Simulation summary

DFT (r2SCAN) gives LiBF4 (space group C2221) an average volume per atom of 12.9 Å^3/atom. In the lab, LiBF4 (P3121) shows a volume of 12.67 Å³/atom (200 K, diffraction).

r²SCAN+rVV10 predicts that Hg2SnSe4 (space group I-4) has a magnetization M of 0.00 μB/atom.

an independent-particle absorption spectrum (r²SCAN, shifted to HSE06's gap) gives Ge2TeSe (space group Cm) a photon energy at which the absorption coefficient reaches 1 μm⁻¹ of 0.96 eV, an ε∞ (IPA) of 28.73, a difference in optical absorption threshold between polarizations of 0.17 eV and a calculated optical absorption edge minus bandgap of 0.06 eV.

a learned potential, on a structure that the potential relaxed and DFT didn't gives C1 O5 Pb3 (space group No. 62) a MLIP formation energy (MLIP-relaxed structure, no DFT relaxation) of -1.330 eV/atom and a MLP-predicted formation energy with respect to competing phases for a structure relaxed by the MLP only, without DFT of 7 meV per atom.

DFT (r2SCAN) gives Mg2 O8 Pt3 (space group No. 166) a mass density of 8.23 g/cm³ and an E_coh per atom of 4.54 eV/atom.

DFT (r2SCAN) predicts that H3 La1 Rh1 (space group No. 221) has a mass density of 7.48 g/cm³, a formation energy ΔEcp relative to the most competing phases of 5 meV per atom, an E_coh per atom of 3.91 eV/atom and a D(EF) of 0.31 per eV per atom.

DFT (r2SCAN) gives As1 B1 O4 Zn4 (space group No. 82) an average volume per atom of 11.8 Å^3/atom.

linear response in r²SCAN predicts that fluorite-type PtGa2 has an EPC constant λ of 0.69.

isotropic Eliashberg theory in PBEsol predicts that Al1 Ir2 Mg1 (space group No. 225) has a Tc (isotropic Migdal–Eliashberg) of 0.0 K.

hybrid DFT (HSE06) predicts that ferroelectric RbH2AsO4 has a calculated min. direct gap of 6.05 eV.

DFT (r2SCAN) predicts that Al1 Ho2 Sn2 (space group No. 127) has a formation energy ΔEcp relative to the most competing phases of 110 meV per atom and a D(EF) of 0.47 per eV per atom.

r²SCAN+rVV10 gives Na2LuInO4 (space group R-3m) a formation energy ΔEcp relative to the most competing phases of 4 meV per atom.

DFT (r2SCAN) predicts that Al1 B1 Re2 (space group No. 194) has a magnetization M of 0.00 μB/atom.

a learned potential, on a structure that the potential relaxed and DFT didn't predicts that Cs2 F6 Hf1 (space group No. 225) has a volume after relaxation with a machine-learning interatomic potential instead of DFT of 21.14 Å^3/atom, a MLIP formation energy (MLIP-relaxed structure, no DFT relaxation) of -3.664 eV/atom and a MLP-predicted formation energy with respect to competing phases for a structure relaxed by the MLP only, without DFT of 39 meV per atom. Experimentally, Cs2 F6 Hf1 (P-3m1) has a volume of 19.65 Å³/atom (diffraction).

r²SCAN+rVV10 gives F2 O2 Rb1 W1 (space group No. 123) an E_form of -2.70 eV/atom.

DFT (r2SCAN) gives Li1 N1 O2 (space group No. 44) a mass density of 2.18 g/cm³ and an E_coh per atom of 3.95 eV/atom.

r²SCAN+rVV10 gives LiBaHfO2N (space group Cmcm) a magnetization M of 0.00 μB/atom.

r²SCAN+rVV10 gives F6 Na1 Rb2 Tl1 (space group No. 225) an E_form of -2.71 eV/atom.

DFT (r2SCAN) predicts that Ca2 Nb2 O7 (space group No. 9) has a static dielectric constant of 99.5. Measurements on Ca2 Nb2 O7 (monoclinic, P21) find a static permittivity of 45 (constant strain, 11 component).

DFT-PBEsol gives In1 Ru1 Y2 (space group No. 123) an electron-phonon resistivity at 300 K of 20.8 μΩ-cm.

r²SCAN+rVV10 predicts that Cs2 P2 Pd1 (space group No. 63) has a calculated min. direct gap of 1.12 eV.

DFT (r2SCAN) gives Ca1 Mg2 N2 (space group No. 164) a mass density of 2.97 g/cm³, a formation energy ΔEcp relative to the most competing phases of -48 meV per atom and an E_coh per atom of 4.00 eV/atom.

DFT (r2SCAN) predicts that Ba5 Hg2 Pt1 Sr1 (space group No. 107) has an average volume per atom of 44.2 Å^3/atom.

DFT (r2SCAN) gives PrInSn2 (space group P4/mmm) an E_form of -0.55 eV/atom.

Boltzmann equation in PET-MAD (on a structure that the potential relaxed and DFT didn't) predicts that La1 O2 Rb1 (space group No. 166) (temperature: 300) has a Λ50 at 300 K (phonon BTE, MLIP) of 7.2 nm.

hybrid DFT (HSE06) predicts that O3 Sn1 Sr1 (space group No. 148) has a calculated electronic band gap of 4.57 eV. Experiment gives O3 Sn1 Sr1 (orthorhombic, Pnma) an optical gap of 3.88 eV (powder, UV-Vis reflectance).

hybrid DFT (HSE06) gives Lu1 Nb1 O6 Ti1 (space group No. 8) a magnetization M of 0.00 μB/atom.

GW (G₀W₀@r²SCAN) gives Nb1 O4 Rb3 (space group No. 31) a calculated electronic band gap of 5.86 eV.

DFT (r2SCAN) gives Ba3 O6 W1 (space group No. 148) a mass density of 6.77 g/cm³, a formation energy ΔEcp relative to the most competing phases of 31 meV per atom and an E_coh per atom of 6.02 eV/atom.

DFT (r2SCAN) gives Al1 F8 In1 K2 (space group No. 1) an ε_inf of 1.95, a lowest Γ-point optical vibrational wavenumber of 34 cm^-1, a highest Γ-point phonon frequency including LO–TO splitting of 714 cm^-1 and a mean infrared-active phonon frequency of 126 cm^-1.

HSE06+D3 gives Se1 Tl1 (space group No. 140) a calculated min. direct gap of 0.91 eV, a mass density of 8.74 g/cm³ and a formation energy ΔEcp relative to the most competing phases of -40 meV per atom. When it is measured, the smallest direct gap is 0.99 eV (in the basal plane, polarised optical measurement) and the density is 8.15 g/cm³ (tetragonal).

r²SCAN+rVV10 gives Al1 Ge1 Te1 (space group No. 166) an E_form of -0.33 eV/atom.